r2SCAN's bands with HSE06's correction to the gap (without spin-orbit coupling) predicts that BaKP (space group F-43m, no. 216) (temperature: 300, doping: 20) has a theoretical E_CBM − E_VBM of the bands used (negative for an overlap) of 1.80 eV. Experiment gives SiP2O7 (P63) a volume of 11.48 Å³/atom (diffraction). DFT-r2SCAN predicts that SiP2O7 (space group P21/c) has a volume of 9.4 Å³/atom. As measured, POBr3 (Pnma) has a formation enthalpy of -0.9505 eV/atom (298 K). r2SCAN+rVV10 gives POBr3 (space group R3m) a formation energy from the elements of -0.81 eV/atom. Measurements on PNCl2 (Pnma) find a density of 1.98 g/cm³ (cyclic trimer). r2SCAN+rVV10 gives PNCl2 (space group Cmc21) a density of 2.12 g/cm³, a ΔE vs. competing phases of 6 meV per atom and an atomisation energy per atom of 3.51 eV/atom. DFT-r2SCAN gives In5Th3 (space group Cmcm, no. 63) a net magnetic moment μ of 0.00 μB per atom. DFT-r2SCAN predicts that BaSrCu4O4 (space group I-4m2) has an average electron effective mass of 0.40 m_e. DFT-r2SCAN predicts that Ca8Si19O40F12 (space group P2) has a formation energy from the elements of -3.29 eV/atom. r2SCAN+rVV10 predicts that RbVCl6 (space group F-43m) has a formation energy from the elements of -1.54 eV/atom.